{"formula": "potassium nitrate phase IV", "sg": "No. 62", "case": "biaxial ε∥ = +1%, (001) plane", "xc": "LDA", "volume [Å³/atom]": 13.9, "experiment": "unstrained KNO3 (Pnma): volume = 15.96 Å³/atom (298 K, diffraction)"}